DFT results

compound, space group, case, theory, remark, refractive index n, optical anisotropy Δn, expt.
perovskite rubidium manganese fluoride, No. 221, -, PBE, "of the electrons alone, at long wavelengths", 1.63, 0.000, refractive index 1.478 (at 589 nm)
orthorhombic perovskite thulium orthoferrite, -, -, HSEsol, "of the electrons alone, at long wavelengths", 2.24, 0.0604, -
rock-salt NaF, Fm-3m, on the r2SCAN structure, "r2SCAN with independent particles and r2SCAN's gap, at 589 nm", -, 1.36, 0.000, refractive index 1.32 (average index)
YInO3 (yttrium indium oxide), No. 185, -, r2SCAN, "of the electrons alone, at long wavelengths", 2.01, 0.0284, -
InI (indium(I) iodide), No. 63, on the r2SCAN+rVV10 structure, HSE06, "on the structure from r²SCAN+rVV10, of the electrons alone, at long wavelengths", 2.95, 0.247, -
rock-salt RbF, Fm-3m, on the r2SCAN structure, HSE06, "on the structure from r²SCAN, of the electrons alone, at long wavelengths", 1.41, 0.000, refractive index 1.398 (at 589 nm)
ScF3, Pm-3m, -, PBE0, "of the electrons alone, at long wavelengths", 1.42, 0.000, "refractive index 1.4 (single crystal, refractometry at 589 nm)"
X2-yttrium orthosilicate, No. 15, -, r2SCAN+D3, "of the electrons alone, at long wavelengths", 1.82, 0.0286, "refractive index 1.8 (at 420 nm, at emission peak wavelength)"
LiNb3O8 (lithium triniobate), No. 14, -, PBEsol, "of the electrons alone, at long wavelengths", 2.38, 0.107, -
rock salt strontium selenide, -, -, r2SCAN, "of the electrons alone, at long wavelengths", 2.16, 0.000, refractive index 2.22 (at 589 nm)
scheelite strontium tungstate, -, -, HSEsol, "of the electrons alone, at long wavelengths", 1.82, 0.00955, "refractive index 1.8719 (at 589 nm, along c)"
bismuthinite (Bi2S3), Pnma, -, B3LYP, "of the electrons alone, at long wavelengths", 2.86, 0.862, -
Ba3Sr2Ti5O15, No. 12, -, r2SCAN, "of the electrons alone, at long wavelengths", 2.43, 0.00264, "Ba0.6Sr0.4TiO3 (alloy, Pm-3m): refractive index 2.2 (film, at 790 nm)"
samarium aluminate perovskite, -, -, PBE, "of the electrons alone, at long wavelengths", 2.09, 0.0413, -
rock salt barium selenide, -, -, revPBE+D3, "of the electrons alone, at long wavelengths", 2.29, 0.000, "refractive index 2.268 (B1, at 589 nm)"
SrGa2S4 (strontium thiogallate), No. 70, on the r2SCAN structure, "r2SCAN with independent particles and HSE06's gap, at long wavelengths", -, 2.20, 0.130, -